Cu2BeO2 (I4/mmm); r²SCAN; V/N 12.9 Å³/atom
4H-GaP(21-30) surface (P63mc); r²SCAN; γ_surf 0.91 J/m^2 [experiment: GaP (F-43m): surface energy = 1.5 J/m² (single crystal, (110) face, indentation bend fracture)]
Ba2PdO3 (Immm); r²SCAN+rVV10; magnetization M 0.00 μ_B/atom
ZnGeN2 (P-4m2); a fit to the RPA's screening (on r²SCAN's bands); range-separation parameter μ 1.43 Å⁻¹
La3Ga5O12 (Ia-3d), temperature: 300; Boltzmann equation in r²SCAN; mean phonon Γ/ω at 300 K (r2SCAN BTE) 1.90 %
Zr7N (R-3); r²SCAN; E_form -0.44 eV per atom
Na2AgPO4 (Pmn21); a calculation of effective masses (r²SCAN on HSE06's structure, without spin-orbit coupling); energy of the lowest opposite-spin conduction state above the conduction band minimum 0.00 eV; energy separation to the next conduction band at the CBM 2.04 eV; minimum energy spacing between the highest and second-highest valence bands near the band edge 0.00 eV; minimum eigenvalue of the hole effective-mass tensor 2.10 m_e; maximum eigenvalue of the hole effective-mass tensor 9.47 m_e; depth of the highest opposite-spin valence state below the valence band maximum 0.00 eV
LiCuO2 (C2/m); r²SCAN+U; a-axis lattice thermal conductivity κ_lat at 300 K (r2SCAN+U, phonon BTE) 6.16 W/(m K); lattice thermal conductivity along the b axis at 300 K (BTE, r2SCAN+U) 33.15 W/(m K); r²SCAN+U Boltzmann transport lattice thermal conductivity κ_lat along [001] at 300 K 6.17 W/(m K); largest eigenvalue of κ_lat (r2SCAN+U, phonon BTE, T = 300 K) 33.15 W/(m K); mean free path at which the normalized cumulative κph reaches 0.5 at 300 K in r²SCAN+U BTE calculations 15.9 nm; average κL at 300 K without isotope scattering (r2SCAN+U, phonon BTE) 15.70 W/(m K)
PtAlO2 (R-3m); r²SCAN; principal plasma energy ratio ħω_p,mid/ħω_p,max 1; total solar absorptance of a smooth, flat surface 53 %; daylight transmittance at a film thickness of 10 nm 66 %; Q_LSP (−ε′/ε″) at 633 nm 0.06; reflectivity at 633 nm 40 %; difference in %R between polarizations (λ = 633 nm) 32 points
KInSb3P (P21/m); r²SCAN's bands fitted to HSE06's (with spin-orbit coupling); band-gap energy of the bands employed, from HSE06 with spin-orbit coupling (SOC) 0.91 eV
CrTiN2 (I41/amd); r²SCAN, harmonic; maximum phonon energy ħω_max (r²SCAN) 629 cm^-1; r2SCAN minimum phonon frequency ω_min over cell-doubling modes (< 0 if imaginary) 160 cm^-1; r2SCAN ratio of the top to the bottom of the first phonon gap (1 if gapless) 1.34; r2SCAN harmonic volumetric specific heat at 298 K 3.31 MJ/(m³·K)
Ti10O13N3 (Cmcm); r²SCAN (remark: the magnetic order is undecided); max. atomic moment 0.28 μB; saturation magnetic polarisation Js 0.05 T; Fermi-level spin polarization magnitude 49 %; E(lowest non-FM order) − E(FM) 0.0 meV per magnetic atom
K4In4Ge19 (P-43n); r²SCAN; V/N 24.8 Å³/atom
InAl4Bi2Sb3(11-23) surface (R3m); r²SCAN+rVV10; γ_surf 0.69 J/m^2
Zr2Al5Si (P21/m), (012) surface; r²SCAN; γ_surf 1.60 J/m^2
Ba2AlTaO6(110) surface (Fm-3m); r²SCAN; IP 6.01 eV
Be3SiAs2Se2(114) surface (P-4m2); r²SCAN; γ_surf 0.78 J/m^2
Cs8Sb(100) surface (I4/m); r²SCAN (remark: perhaps lowered by a distortion); γ_surf 0.05 J/m^2
La2TiNbO3N3 (P21); HSE; V/N 12.7 Å³/atom
TlSe-type TlInS2 (I4/mcm); r²SCAN; ε∞ (r2SCAN) 7.15 [experiment: TlInS2 (C2/c): electronic permittivity = 6.55 (in the basal plane, 300 K, Wemple-DiDomenico fit to the visible and near-infrared index)]
Pt2IrTeSe5 (Cm); r²SCAN; E_form -0.42 eV per atom
Th6Mn23-type Zr6Fe23; r²SCAN, Reuss's bound at 300 K; Reuss bulk modulus KR at 300 K (r2SCAN) 136.6 GPa
Sn8Si4TeSe5S10 (P1); r²SCAN+rVV10; mass per unit volume 4.38 g/cm³; decomposition energy (negative if stable) 43 meV per atom; cohesive energy 3.90 eV per atom
Cs3Cu5O4 (P21/c); r²SCAN+U; magnetization M 0.00 μ_B/atom
Mg2VO3 (I4/mmm); r²SCAN; bulk modulus K 176 GPa
Y3O (R-3c), (11-23) surface; r²SCAN; workfunction 3.19 eV
LaAl3Sn2O8 (Pn-3m), element: O; HSE06, with a core hole and no reference; mean O 1s core-level binding energy from HSE06 core-hole calculations 527.50 eV
Nb4C3O2 (P-3m1); r²SCAN; bulk modulus K 103 GPa
MnGeO4 (Pmn21); r²SCAN (remark: without scattering by spins); average LTC at 300 K excluding isotope scattering, from r2SCAN Boltzmann transport calculations 38.53 W/(m K)
Sc2NiAl (Fm-3m); r²SCAN; shear modulus of elasticity 43 GPa; elastic modulus 112 GPa
alpha-PbO2(021) surface; r²SCAN; γ_surf 1.04 J/m^2
double perovskite Sr2AlNbO6; HSE; calculated direct band gap 4.61 eV; calculated band gap with SOC 4.58 eV; mass per unit volume 5.54 g/cm³; decomposition energy (negative if stable) -30 meV per atom